Computed values

Ti<sub>4</sub>ZnGe<sub>7</sub> (space group I-4m2) / r²SCAN / atomic volume: 15.9 Å^3/atom
ZrTi2O6 (space group C2/m) / HSE06 / atomic volume: 11.4 Å^3/atom
Nb<sub>5</sub>AlC<sub>2</sub> (space group Immm) / r²SCAN / atomic volume: 14.7 Å^3/atom
Gd2S3-type Sc2O3 (space group Pnma) / r²SCAN / atomic volume: 10.3 Å^3/atom; vs experiment: Sc2O3 (Ia-3): volume 11.80 Å³/atom (diffraction)
Na32Mn7GaO32 (space group P1) / r2SCAN+U / atomic volume: 13.3 Å^3/atom
chromium(III) fluoride (CrF<sub>3</sub>) (space group R-3c) / r2SCAN+U / atomic volume: 11.6 Å^3/atom
Nb6PdGa (space group Pm-3) / r²SCAN / atomic volume: 17.3 Å^3/atom
Co<sub>3</sub>Ge<sub>4</sub> (space group C2/m) / r²SCAN / atomic volume: 14.0 Å^3/atom
Cu2B2TeS3 (space group C2) / r²SCAN / atomic volume: 15.8 Å^3/atom
Ag<sub>4</sub>In<sub>3</sub>(AsSe<sub>6</sub>O<sub>24</sub>)(SeO<sub>4</sub>)<sub>2</sub> (space group C2/m) / r2SCANh / atomic volume: 14.5 Å^3/atom
TlBiCu<sub>16</sub>Hg<sub>6</sub>Ge<sub>8</sub>S<sub>32</sub> (space group Cm), non-spin-polarized / r2SCANh / atomic volume: 20.2 Å^3/atom
BaSrZnWO<sub>6</sub> (space group I-4) / r²SCAN / atomic volume: 13.0 Å^3/atom
Fe5Co (space group P-3m1) / r²SCAN / atomic volume: 11.5 Å^3/atom
Pr<sub>2</sub>Mn<sub>3</sub>Cu<sub>9</sub>As<sub>7</sub> (space group P-6) / r²SCAN / atomic volume: 16.1 Å^3/atom; vs experiment: volume 16.13 Å³/atom (173 K, diffraction)
orthorhombic perovskite ScVO<sub>3</sub> / r²SCAN / atomic volume: 10.2 Å^3/atom
Gd<sub>5</sub>Ni<sub>2</sub>Bi (space group I4/mcm) / r²SCAN / atomic volume: 26.0 Å^3/atom
alpha-cesium perrhenate (space group I4<sub>1</sub>/amd) / r2SCAN+rVV10 / atomic volume: 20.6 Å^3/atom
Cs2Mo3O10 (space group C2/c) / HSE06 / atomic volume: 20.1 Å^3/atom
praseodymium arsenate (PrAsO<sub>4</sub>) (space group I4<sub>1</sub>/a) / r²SCAN / atomic volume: 13.0 Å^3/atom
Sc8C3N (space group R-3m) / r2SCAN+rVV10 / atomic volume: 17.1 Å^3/atom
PtZnSb (space group F-43m) / r²SCAN / atomic volume: 19.8 Å^3/atom
palmierite-type Ba<sub>3</sub>Nb<sub>2</sub>O<sub>8</sub> / HSE06 / atomic volume: 17.5 Å^3/atom; vs experiment: volume 17.29 Å³/atom (diffraction)
kuramite Cu<sub>3</sub>SnS<sub>4</sub> / HSE06 / atomic volume: 19.5 Å^3/atom
Sc<sub>17</sub>HfB<sub>36</sub> (space group R-3m) / r²SCAN / atomic volume: 10.0 Å^3/atom